First-principles data

PBE run on delafossite copper indium oxide(10-10) slab [R-3m, no. 166], 5.8 Å thick film finished: vacuum work function = 5.55 eV
LDA run on HfS2Se2Sn [Pm, no. 6], freestanding sheet, 2 ML finished: vacuum work function = 6.04 eV
PBE run on C11b molybdenum digermanide(110) slab, 11.8 Å thick film finished: vacuum work function = 4.26 eV
RPBE run on Ge2Si2TaW, (100) surface slab, around 8 Å in thickness, indices relative to the ordered structure's axes, outermost Ge exchanged for Pt finished: vacuum work function = 4.65 eV
LDA run on fluorite-type cobalt disilicide(111) slab [Fm-3m, no. 225], 6.2 Å thick film finished: vacuum work function = 5.34 eV [experimental value: CoSi2 (Fm-3m): work function 4.77 eV (photoemission in ultrahigh vacuum)]
PBEsol run on face-centered cubic elemental ruthenium(111) slab, 4.4 Å thick film finished: vacuum work function = 5.13 eV [experimental value: Ru (hexagonal close packed, P63/mmc): work function 4.71 eV]
LDA run on Mo (molybdenum) [Im-3m, no. 229], (110) slab, 8.8 Å thick film finished: vacuum work function = 4.92 eV [experimental value: work function 4.95 eV ((110) face)]
PBE run on L10 GaMn(110) slab [P4/mmm, no. 123], 7.7 Å thick film finished: vacuum work function = 4.47 eV
r2SCAN run on Al4Ba(100) slab [I4/mmm, no. 139], 13.6 Å thick film finished: vacuum work function = 3.48 eV
PBEsol run on TaGe2 [P6222], (0001) surface, 17.9 Å film finished: vacuum work function = 4.44 eV
PBE run on AlLa2PtSi2(100) slab [Imm2, no. 44], 8.5 Å thick film finished: vacuum work function = 3.44 eV
PBE run on In3Ru(001) slab [P42/mnm, no. 136], 7.2 Å thick film finished: vacuum work function = 4.13 eV
PBEsol run on SnTi2Zn(110) slab [Pmmm, no. 47], 7.1 Å thick film finished: vacuum work function = 4.23 eV
r2SCAN run on CaC2-type lanthanum carbide(001) slab, 13.1 Å thick film finished: vacuum work function = 3.84 eV
PBE run on WC-type niobium(III) nitride(11-20) slab, 10.3 Å thick film finished: vacuum work function = 3.62 eV [experimental value: NbN (phase not stated): work function 3.92 eV]
PBEsol run on pyrite palladium diselenide(100) slab, 6.2 Å thick film finished: vacuum work function = 5.04 eV [experimental value: PdSe2 (puckered pentagonal layered, Pbca): work function 4.88 eV (film, 20 layers, Kelvin probe force microscopy)]